Computed values

compound; symmetry; system; theory; remark; result; measured
Hg2Zn; I4/mmm, tetragonal; -; r²SCAN; -; cell volume per atom 21.6 A^3/atom; -
Li3GeAs3Te7; P1; -; r²SCAN; -; magnetic moment per atom 0.00 Bohr magnetons per atom; -
Bi2Hg4TaF12; P1; wavelength: 633, thickness: 10; r2SCAN+rVV10; -; "minimum ħω_p over polarizations 0.00 eV; intermediate principal plasma energy normalized to the largest 0.60; transparency bandwidth above the lowest plasmon energy 2.11 eV; optical reflectance for 633 nm light 50 %; −ε1/ε2 at 633 nm 0.90; perceptual lightness L* 73"; -
ISbTe; C2/m, monoclinic; -; r2SCAN+D4; -; enthalpy of formation -0.26 eV per atom; formation enthalpy -55.9 kJ/mol, or -0.193 eV per atom (at 298 K, by electromotive force measurements)
InO2Y; R3m, rhombohedral; -; HSE06; -; calculated smallest direct band-gap energy Eg,dir 1.86 eV; -
Cd17Ge2Te17; Pmm2; -; r2SCAN+rVV10; -; magnetic moment per atom 0.00 Bohr magnetons per atom; -
brannerite-type MnV2O6; C2/m; -; r2SCAN+U; the magnetic order is undecided; "maximum magnetic moment on an individual atom 4.10 Bohr magnetons; saturation magnetization 0.57 T; min(E_non-FM) − EFM 0.0 meV per magnetic atom"; -
Au2CdP8; P21/c, monoclinic; -; r²SCAN; -; calculated smallest direct band-gap energy Eg,dir 0.87 eV; -
Cr5O12; Pbcn, orthorhombic; -; r2SCAN+U; -; cell volume per atom 11.9 A^3/atom; -
CuPt2TiO7; P-1; -; r2SCAN+U; -; enthalpy of formation -1.39 eV per atom; -
MnRhTe2Zr2; P-4m2, tetragonal; -; r2SCAN+rVV10; -; cell volume per atom 19.7 A^3/atom; -
Cu4Hf3O8; R-3m; -; r2SCAN+U; -; "calculated smallest direct band-gap energy Eg,dir 2.72 eV; calculated band gap with SOC 2.70 eV"; -
M'-O4TaY; P2/c, monoclinic; -; r2SCANh; -; "calculated smallest direct band-gap energy Eg,dir 5.91 eV; calculated band gap with SOC 5.48 eV; ρ 7.57 g/cm³; energy above the convex hull of competing phases -68 meV per atom"; "optical gap 5.1 eV (at an unstated temperature, from absorption and luminescence, on a powder); O4TaY (C2/c): band gap 5.0 eV (transmittance); O4TaY (M' monoclinic, P2/c): density 7.55 g/cm³ (lightly doped phosphor)"
Ag2Sn(10-11) slab; P-3m1, trigonal; -; r2SCAN+rVV10; -; surface energy γ 0.78 J m-2; -
moissanite-6H (CSi); -; -; strained cells' levels (r2SCAN, without spin-orbit coupling); -; hole deformation potential Ξh 4.1 eV; -
F7PSi(211) slab; P213, cubic; -; r²SCAN; -; surface energy γ 0.04 J m-2; -
Cu2Hg2Cd2In2SnS9; P1; -; r2SCAN+rVV10; -; enthalpy of formation -0.53 eV per atom; -
CsFeAlH6; C2/m; (110) surface, no spin; r2SCAN+rVV10; -; surface energy γ 0.29 J m-2; -
Cs3KSe4(011) slab; Immm, orthorhombic; -; r2SCAN+rVV10; may be polar; surface energy γ 0.32 J m-2; -
As4Sc5Se; I4/m, tetragonal; -; r²SCAN; -; "modulus of rigidity (G) 63 GPa; elastic modulus 155 GPa"; -
BiGaSe2; R-3m; (01-15) surface; r2SCAN+rVV10; -; surface energy γ 0.26 J m-2; -
CsK2Mo6Na3O12; P-3m1, trigonal; -; r2SCAN+U; -; cell volume per atom 13.2 A^3/atom; -
GeO6Ti2; I41/amd, tetragonal; -; r2SCAN+rVV10; -; enthalpy of formation -2.84 eV per atom; -
AlAs2AuLi2; Pna21, orthorhombic; -; HSE06; -; cell volume per atom 18.1 A^3/atom; -
O8SrTa4; R3m, rhombohedral; -; r²SCAN; -; cell volume per atom 14.6 A^3/atom; -
Ca3Gd4NaNbO28Ta4Ti3; P2/m, monoclinic; gap: own, wavelength: 193, period: 100, width: 30, height: 150; r2SCAN, with independent particles; -; "film RI at 193 nm 2.05; film extinction coefficient at 193 nm 0.91"; -
Mg4NiO5; I4/mmm, tetragonal; -; r2SCAN+U; -; cell volume per atom 9.3 A^3/atom; -
Cd4Cl12K4MoTe8W3; R3, rhombohedral; -; r2SCAN+rVV10; -; "ρ 5.10 g/cm³; energy above the convex hull of competing phases 64 meV per atom; cohesion energy 3.48 eV per atom"; -
Sc3TiN4; Cmmm; -; r²SCAN; -; "modulus of rigidity (G) 183 GPa; elastic modulus 436 GPa"; -
LuAsO4; I41/amd; temperature: 300; Boltzmann equation in PET-MAD, on a structure that the potential relaxed and DFT didn't; -; "direction-averaged lattice thermal conductivity at 300 K from the phonon BTE with a machine-learning interatomic potential 9.58 W m-1 K-1; MLIP-BTE lattice thermal conductivity κL in the best-conducting direction at 300 K 12.22 W m-1 K-1; lattice thermal conductivity along the least conductive direction at 300 K (BTE, machine-learned potential) 8.26 W m-1 K-1; ratio of κL along the most conductive direction to that along the least conductive at 300 K (Boltzmann transport, ML interatomic potential) 1.48; average lattice thermal conductivity without isotope scattering at 300 K from the Boltzmann transport equation with a machine-learned interatomic potential 9.59 W m-1 K-1; MLIP-BTE average phonon linewidth normalized by frequency at 300 K 1.41 %"; -
CaNNd2S2; P-3m1, trigonal; -; r²SCAN; -; "average interband ε2 from 800 to 2500 nm 2.8; average 700–1350 nm optical absorption per particle volume for a small spherical nanoparticle in water 18.2 μm² per μm³; average 400–700 nm optical absorption per particle volume for a small spherical nanoparticle in water 13.4 μm² per μm³"; -
Ga2InN3; Cc, monoclinic; -; Boltzmann equation in r2SCAN+rVV10; -; "coherence fraction κC/(κP + κC) at 300 K from r2SCAN BTE calculations 0.19 %; κL anisotropy (max/min) at 300 K from the r²SCAN phonon BTE 1.20; lattice contribution to the thermal conductivity along the least conducting axis at 300 K, calculated by solving the BTE with the r²SCAN functional 60.95 W m-1 K-1; r2SCAN Boltzmann-equation mean phonon linewidth relative to frequency at 300 K 0.23 %; direction-averaged lattice thermal conductivity κL at 300 K from dispersion-corrected r2SCAN 66.0 W m-1 K-1"; -